Simulation summary

- Al3InS4 (P63mc), (0001) in-plane biaxial strain of +1%: rev-vdW-DF2 strain energy Es 1.616 meV per atom, average in-plane normal stress (+ tensile, − compressive) 1.183 GPa
- L12 Ni3Fe (Pm-3m): GGA-PBEsol V/N 10.6 A^3/atom; vs measured: volume = 11.14 Å³/atom (diffraction)
- SSe2 (P21), biaxially strained by -3.6% in the (001) plane, cell otherwise fixed: HSE06+D3 calculated lowest direct bandgap 2.464 eV, directionally averaged hole effective mass (harmonic mean) 1.134 m_e, strain energy Es 3.683 meV per atom, average in-plane normal stress (+ tensile, − compressive) -0.546 GPa
- Nb3Ta3W2 (Imm2), at p = 8 GPa: SCAN density of states within about 0.2 eV of the Fermi energy 0.992 states/eV per atom
- sodium hexafluorohafnate(IV) (Immm): r²SCAN (remark: without LO-TO splitting) maximum zone-center phonon frequency (no LO-TO splitting) 534 cm-1
- MgPb2S5Sn2 (R3m): revTPSS density of states within about 0.2 eV of the Fermi energy 0.020 states/eV per atom
- Cl6GaInMn (P312): MS2 (remark: doubtful) electron band mass 0.92 m_e
- Hf4Mn (Ibam), (001) in-plane biaxial strain of +0.5%: PBEsol+DMFT calculated electronic band gap 0.00 eV